How well do first-principles methods describe Rb2CuTaSe4 (Fddd)?

Volume. Calculations give 30.09 Å³/atom with GGA-PBEsol, 32.41 Å³/atom with HSE, 31.54 Å³/atom with r²SCAN, 32.75 Å³/atom with GGA-PBE, 30.27 Å³/atom with r²SCAN+rVV10 and 29.85 Å³/atom with PET-OMat-S+D3(BJ) (machine-learned potential). Measurements give 31.01 Å³/atom (diffraction).